We ran DFT (r2SCAN) on AsAuBa (space group P63/mmc) and found that its calculated occupied-unoccupied gap is 0.000 eV.
We ran rev-vdW-DF2 on a neutral vacancy on the Te sublattice (next to 3 Cd and 3 Mg) in ordered Cd0.2Mg0.8Se0.2Te0.8 (space group R-3m) (30-atom simulation cell, with respect to the elemental phases) (remark: doubtful: it includes the strain energy of another functional's geometry) and found that its defect formation energy is 1.80 eV.
When Bi3Ca8O2Sb (space group Amm2) is calculated with DFT (PBE), the volume is 26.8 Å3/atom.
We ran DFT (r2SCAN) on hcp ruthenium and found that its density of states within about 0.2 eV of the Fermi energy is 0.773 states/eV per atom.
When N at the B position in hexagonal hafnium diboride (substituted fraction x = 1/16) is calculated with DFT (PBEsol), the density of states within about 0.4 eV of the Fermi energy is 0.197 states/eV per atom.
When AlCLi (space group F-43m) is calculated with DFT (LDA), the volume is 9.4 Å3/atom.
We ran HSE06@PBE on a neutral H interstitial in BeSe2Zn (space group R3m) (28-site supercell) and found that its calculated maximum bandgap in the neighbourhood of the Fermi energy is 1.702 eV, its calculated occupied-unoccupied gap is 1.463 eV, its net spin magnetisation per cell is 1 μ_B and its largest local spin magnetic moment μ_spin is 0.155 μ_B.
We ran DFT (PBE) on the (010) surface of GaAlAsSb (space group Cm) (4.2 Å film) and found that its E_vac − E_VBM is 5.34 eV.
When the (010) surface of Cd3SeTe2 (space group Imm2) (20.2 Å film) is calculated with DFT (r2SCAN), the average nearest-neighbor distance ⟨d_NN⟩ is 2.713 Å, the film thickness (nucleus to nucleus) is 18.61 Å and the minimum distance between any two atoms is 2.616 Å.
When substitutional Cu in hexagonal close-packed nickel (dopant: Cu, 4.17%) is calculated with DFT (PBEsol), the density of states within about 0.4 eV of the Fermi energy is 1.610 states/eV per atom, the degree of spin polarisation around E_F is -67.68 %, the net spin magnetisation per cell is 14.41 μ_B and the largest local spin magnetic moment μ_spin is 0.678 μ_B.
When the (11-20) face of CuIr (space group P-6m2) (4.0 Å thick film) is calculated with DFT (PBE), the density of states within about 0.2 eV of the Fermi energy is 1.096 states/eV per atom.
We ran AM05 on AuCd (space group R-3m) and found that its density of states within about 0.4 eV of the Fermi energy is 0.293 states/eV per atom.
When Cd2HgS3 (space group Cmc21) is calculated with DFT (PBE), the volume is 26.3 Å3/atom.
When Si at the Sb position in GeSb2Te4 (GST124) (space group R-3m) (substituted fraction x = 1/8) is calculated with DFT (PBE), the density of states within about 0.4 eV of the Fermi energy is 0.402 states/eV per atom.
We ran MACE-MPA-0 (machine-learned potential) on NiSi4Ti (space group P4/mmm) (remark: without LO-TO splitting) and found that its ω_max(Γ) is 344 cm^-1.
When a neutral vacancy on the S sublattice in molybdenite (molybdenum disulfide) (space group P63/mmc) (24-atom supercell at +2.4% equibiaxial strain parallel to (0001), Mo-rich growth conditions) is calculated with PET-OMat-S (machine-learned potential) (remark: doubtful: it includes the strain energy of another functional's geometry), the defect formation energy is 1.57 eV.
When ordered BeZn0.5Cd1.5Te3 (space group P1) is calculated with DFT (PBEsol), the static dielectric constant ε_0 is 11.0.
When β-silicon nitride is calculated with PBE+D3(BJ) (remark: doubtful: it includes the strain energy of another functional's geometry), the formation energy from the elements is -1.20 eV per atom. As measured, Si3N4 (P63/m) has a formation enthalpy of -1.226 eV/atom (powder, 298.15 K, fluorine combustion calorimetry).
We ran HSE06@PBE on a 2D sheet of LaI3 (lanthanum iodide) (space group R-3) (1L) and found that its E_vac − E_VBM is 7.40 eV.
We ran DFT (LDA) on the (110) face of L21 AlMnNi2 (8.1 Å thick film) and found that its electron work function is 4.73 eV.
When ordered Cd0.75Zn0.25Te0.75Se0.25 (space group Amm2) is calculated with DFT (PBEsol), the harmonic mean of the directional hole effective masses is 0.149 mₑ and the energy of mixing ΔE_mix (reference states: Cd3ZnTe4 and Cd3ZnSe4, both in space group Amm2) is -0.950 meV/atom.
We ran DFT (PBE) on the (110) face of B2 iron rhodium (12.8 Å thick film) and found that its average nearest-neighbor distance ⟨d_NN⟩ is 2.572 Å, its film thickness (nucleus to nucleus) is 10.74 Å and its minimum distance between any two atoms is 2.504 Å.
We ran DFT (PBEsol) on the (110) surface of K (space group Im-3m) (7.4 Å film) and found that its density of states within about 0.2 eV of the Fermi energy is 0.795 states/eV per atom.
When the (010) face of Ge2SnTe3 (space group Cm) (8.6 Å thick film) is calculated with DFT (r2SCAN) (remark: doubtful: it includes the strain energy of another functional's geometry), the surface energy σ is 0.23 J m⁻².